DFT results

| formula | space group | observed | method | atomic volume [Å3/atom] |
|---|---|---|---|---|
| LuIr3Be2 | P6/mmm | - | r²SCAN | 14 |
| Bi2 La1 O7 Ta1 | Imma | - | r²SCAN | 15 |
| Ge1 Mn1 Te2 | P4/mmm | - | r2SCAN+rVV10 | 25 |
| wurtzite-derived Zn2SbN3 | - | - | HSE06 | 13 |
| As2 H1 Na5 | R3m | - | PBEsol | 22 |
| Cu2 Mo1 Se4 | I-42m | - | r²SCAN | 24 |
| Al1 Au1 Sr1 | Imm2 | - | r²SCAN | 24 |
| F1 H1 Na1 Rb1 | P4/nmm | - | r2SCAN+rVV10 | 19 |
| Ba1 H1 I1 | P4/nmm | volume 28.73 Å³/atom (diffraction) | rev-vdW-DF2 | 28 |
| K1 S1 Sc1 Se1 | R3m | - | r2SCAN+rVV10 | 24 |
| Br1 I1 Pd1 Se1 | P-1 | - | r2SCAN+rVV10 | 28 |
| Na7CdBC57 | P1 | - | r²SCAN | 11 |
| Au2 Ga2 Th1 | I4/mmm | - | PBEsol | 20 |
| Cl1 S1 Sc1 | P2_1/m | - | rev-vdW-DF2 | 23 |
| Ag2 Ga1 I1 Se2 | I-4m2 | - | r2SCAN+rVV10 | 27 |
| Ba1 Cu3 S2 Te1 | Ama2 | - | r²SCAN | 22 |